First-principles data

When KTaO₃ (No. 62) is calculated with DFT (PBEsol), the energy of formation is -2.46 eV/atom. In the lab, KTaO3 (perovskite, Pm-3m) shows a formation enthalpy of -1408 kJ/mol (powder, calorimetry).

When cubic double perovskite Sr₂AlSbO₆ (at a pressure of 5 GPa) is calculated with PET-OMAD-S (machine-learned potential), the volume is 11.4 Å³/atom.

When Pt₂GeSi (No. 8) is calculated with DFT-LDA, the energy of formation is -0.62 eV/atom.

We ran PBE+D3(BJ) on WSnS4 (P-6m2) and found that its density is 6.110 g/cm³, its mean distance to the nearest neighbour is 2.500 Å, its lattice constant a is 3.361 Å, its lattice constant c is 11.97 Å and its mean distance from the Sn site to its 6 nearest neighbours is 2.544 Å.

We ran DFT-LDA on Li₃Os₃PdO₈ (No. 166) and found that its net moment is 0.21 μB/atom.

When BaCaTi₂O₆ (No. 123) (P4/mmm ordering, 33% unlike pairs) is calculated with DFT (PBE) (remark: doubtful: it includes the strain energy of another functional's geometry), the energy relative to the Fm-3m order is -17.61 meV/atom.

When FeNiB₂ (No. 26) is calculated with revPBE, the calculated band gap is 0.00 eV.

We ran MACE-MPA-0 (machine-learned potential) on LiZnSn₂ (No. 164) and found that its lowest optical phonon at the zone centre (negative if imaginary) is 68.24 cm⁻¹.

When VCuCl₂F (No. 10) is calculated with r2SCAN meta-GGA (remark: not the ground state), the energy of formation is -1.45 eV/atom.

When a two-dimensional (2D) nanosheet of ZrS₂ (both in-plane lattice constants changed by -1.5%) is calculated with GLLB-SC, the calculated smallest direct gap is 2.954 eV.

When zinc-blende GaAs is calculated with DFT (PBEsol), the shear modulus (Hill average) is 42.47 GPa, the Young's modulus (Hill average) is 105.0 GPa, the elastic constant C11 is 105.5 GPa, the elastic constant C12 is 46.89 GPa and the elastic constant C44 is 54.47 GPa. Measurements on it find a shear modulus of 46.6 GPa, a Young's modulus of 116 GPa, a C11 of 118.8 GPa (single crystal, 300 K), a C12 of 53.8 GPa (zincblende, 300 K, recommended value) and a C44 of 59.5 GPa (cubic).

When wurtzite HgTe (under biaxial strain of -0.75% in the (112̄0) plane) is calculated with PET-MAD-S 1.6+D3(BJ) (machine-learned potential), the lowest optical phonon at the zone centre (negative if imaginary) is 17.43 cm⁻¹.